[LDA] orthorhombic Ge2SeS [#26] (remark: doubtful: it includes the strain energy of another functional's geometry): E_form = -0.28 eV per atom
[GGA-PBE] Sc2InAlO6 [R3], R3 order with 54% unlike pairs (remark: doubtful: it includes the strain energy of another functional's geometry): energy relative to the R3 ordering with 46% unlike pairs = 4.258 meV atom⁻¹
[GGA-PBEsol] monoclinic Nb2Zr2HfN5 [#8], [010] axis strained by +3%, remaining dimensions unchanged: average nearest-neighbor distance = 2.197 angstrom, min. Hf–1NN distance = 2.159 angstrom, longest Hf bond length in the first coordination shell = 2.294 angstrom
[LDA] orthorhombic iron disulphide, +2% biaxial strain parallel to (001): average volume per atom = 13.2 Å³ per atom [expt.: unstrained FeS2 (Pnnm): volume 13.61 Å³/atom (diffraction)]